Computed values

KCuThSeS2 (#63), (010) surface | r²SCAN | ionization potential (IP) 3.2 eV
CuTc2O8 (#2) | r2SCAN+U+rVV10 | volume 14 Å³ per atom
Pt2Hf5N4 (#166) | r²SCAN | G-modulus 107 GPa | tensile modulus 278 GPa
Ni3GaGe4Si (#44), (101) surface, sites: 2 | RPA, on RPBE's structures | E_ads(H) from the RPA -0.09 eV | CO adsorption energy E_ads calculated within the random-phase approximation (RPA) -0.15 eV | atomic hydrogen adsorption energy minus CO adsorption energy within the random-phase approximation (RPA) 0.05 eV
Li2O (Pnma) | r²SCAN | volume 8 Å³ per atom [experimental value: Li2O (Fm-3m): volume 8.26 Å³/atom (diffraction)]
Cu3Cd2Zn2Al3Te8Se2 (#5) | r²SCAN | G-modulus 24 GPa | tensile modulus 62 GPa
GdHg8Zn7PSe8S7 (#160) | r2SCAN+rVV10 (remark: the magnetic order is undecided) | maximum on-site magnetic moment 6.99 Bohr magnetons | saturation magnetic polarisation J_s 0.10 T | energy of the lowest non-ferromagnetic order relative to the ferromagnetic state -1 meV per magnetic atom
Li7BiS2 (#12) | r2SCAN+rVV10 | G-modulus 26 GPa | tensile modulus 62 GPa
holmium pyrogermanate (#12) | r²SCAN | crystallographic density D_x 6.38 g cm⁻³ | formation energy ΔE_cp relative to the most competing phases 29 meV atom⁻¹
TlSbO3 (#160) | HSEsol | magnetic moment per atom 0.0 μB per atom
MgAu2F8 (#14) | HSE | calculated VBM–CBM gap 4.2 eV
SrLa4NiS4 (#63) | GGA-PBEsol | G-modulus 34 GPa | tensile modulus 87 GPa
Mg6Ga2O9 (#162) | HSE | magnetic moment per atom 0.0 μB per atom
NiCu2In5Sn (#156) | r²SCAN | HCOO adsorption energy (r2SCAN) -1.39 eV
SmTc2Ge2 (#139) | r²SCAN | crystallographic density D_x 8.83 g cm⁻³ | formation energy ΔE_cp relative to the most competing phases 67 meV atom⁻¹ | DOS(E_F) 0.59 per eV per atom
La3Sc2Al3O12 (#230) | HSE | formation enthalpy -3.5 eV atom⁻¹
BeHf8Te4 (#121) | r2SCAN+rVV10 | magnetic moment per atom 0.0 μB per atom
RhBi2 (#2) | optB86b-vdW | crystallographic density D_x 11.31 g cm⁻³ | formation energy ΔE_cp relative to the most competing phases -56 meV atom⁻¹ | DOS(E_F) 0.24 per eV per atom [experimental value: RhBi2 (α, P21/c): density 11.86 g/cm³ (pycnometric)]
CoNiGa3 (P3m1) | r²SCAN | magnetic moment per atom 0.0 μB per atom
BaHf2N3 (#164) | r²SCAN | bulk modulus B 171 GPa
TiNi4As2 (#136), (211) surface | r²SCAN | work function Φ 4.7 eV
TiPt5Cu4 (#65) | r²SCAN | formation enthalpy -0.4 eV atom⁻¹
Pt2Ga2Al (P-3m1) | r2SCAN+rVV10 | crystallographic density D_x 11.54 g cm⁻³ | formation energy ΔE_cp relative to the most competing phases 33 meV atom⁻¹ | cohesive energy E_c 5.19 eV atom⁻¹ | DOS(E_F) 0.18 per eV per atom
Fe2AlB2 MAB phase | r²SCAN | bulk modulus B 231 GPa [experimental value: bulk modulus 162.4 GPa (298 K, mechanical resonance)]
copper(I) perrhenate (#88), (114) surface | r2SCAN+U+rVV10 | surface formation energy 0.3 J m⁻²
In2Ti3N4 (P-3m1) | LDA | formation enthalpy -1.4 eV atom⁻¹
RbSrGa(PO4)2 (#21) | r²SCAN | G-modulus 11 GPa | tensile modulus 30 GPa
KCo2ThN2 (P42/mcm) | r²SCAN | crystallographic density D_x 6.83 g cm⁻³ | formation energy ΔE_cp relative to the most competing phases 321 meV atom⁻¹ | cohesive energy E_c 4.73 eV atom⁻¹ | DOS(E_F) 0.31 per eV per atom
Sc5O2N3 (#12) | r²SCAN | volume 11 Å³ per atom
Dy2Hf2O7 (Fd-3m) | r²SCAN (remark: with most of the surface rearranged) | weighted surface energy of the Wulff shape 1.31 J m⁻² | surface area fraction of the dominant form on the equilibrium crystal shape 100 % | equilibrium crystal shape (ECS) flatness 1 | elongation of the Wulff shape 1 | ECS sphericity 0.93 | formation energy ΔE_f for a 5 nm crystallite -3.716 eV atom⁻¹
BaTm2O4 (#62) | r²SCAN (remark: 4f levels left out) | calculated VBM–CBM gap 3.8 eV
LiMoO2(AsO4) (#33), (100) surface | HSE06, with the vacuum from r2SCAN+rVV10 | HSE06-calculated ionization energy (IE) 9.43 eV | HSE06 electron affinity of the most stable surface 5.29 eV